First-principles data

[PBE0@PBE] AlBAs2 in R3m, under uniaxial strain of +3% in the [0001] direction, other dimensions fixed: calculated energy gap = 1.52 eV
[HSE06@PBE] AgNbO3 in Cmcm, -1% uniaxial strain along [001]: calculated energy gap = 2.89 eV; vs lab value: unstrained AgNbO3 (phase not stated): band gap 2.9 eV
[AM05] GeZr2SiO8 in Cmmm, Cmm2 ordering, 80% unlike pairs: calculated energy gap = 1.28 eV
[HSE] ordered CdSe0.8Te0.2 in I-4m2, constrained to the Hg5Se4Te lattice: calculated energy gap = 1.26 eV; vs lab value: CdSe0.8Te0.2 (alloy, P63mc): band gap 1.56 eV (film, optical absorption)
[PBE+rVV10L] molybdenum diselenide (MoSe2), nanosheet: calculated energy gap = 0.00 eV
[HSE] InGaAsP in Pmm2: calculated energy gap = 0.88 eV
[HSE06@PBE] PbCs2O3 in Cmcm, under biaxial strain of +1% in the (001) plane: calculated energy gap = 2.90 eV
[HSE06@PBE] gallium(II) sulfide (GaS) in P63mc: calculated energy gap = 2.23 eV; vs lab value: GaS (P63/mmc): band gap 2.53 eV
[r²SCAN] V3Se4 in C2/m: calculated energy gap = 0.00 eV
[HSE06@PBE] SnSiGeO6 in P1: calculated energy gap = 4.81 eV
[DFT-LDA] Zr2Hf2Se5Te3 in Pm, under biaxial strain of +2.4% in the (100) plane: calculated energy gap = 0.00 eV
[GGA-PBEsol] Hf2V in P-3m1, on the lattice of Hf2Ta: calculated energy gap = 0.00 eV
[PBEsol+D3] Zn3S2Se in P3m1, biaxially strained by +3.6% in the (0001) plane, cell otherwise fixed: calculated energy gap = 1.12 eV
[GGA-PBEsol] ordered Zr0.5Hf0.5O2 in R-3m: calculated energy gap = 3.45 eV
[HSE] SnPbLa2O6 in R-3, under biaxial strain of +1% in the (0001) plane: calculated energy gap = 3.37 eV
[PBE+D3] ZnGeNAs in P3m1: calculated energy gap = 0.00 eV
[PBE0] ordered Rb0.5Li0.5H in P4/mmm: calculated energy gap = 3.45 eV
[HSE06@PBE] orthorhombic magnesium silicon nitride, +3% axial strain in the [100] direction: calculated energy gap = 5.32 eV; vs lab value: unstrained MgSiN2 (Pna21): band gap 5.6 eV (X-ray emission and absorption)
[r²SCAN] CdPbS2 in I4/mcm: calculated energy gap = 0.37 eV
[GW (G0W0@PBE)] smithsonite (ZnCO3) in R-3c, at 20 GPa: calculated energy gap = 6.47 eV
[GGA-PBE] half-Heusler NiHfSi: calculated energy gap = 0.68 eV
[DFT-LDA] Zr2SrBaO6 in Cmmm: calculated energy gap = 3.09 eV
[r²SCAN] SnTi2Ba3O9 in Amm2: calculated energy gap = 2.68 eV
[r²SCAN] MnCdSSe in Cm, under +1.2% shear between [010] and [001]: calculated energy gap = 1.62 eV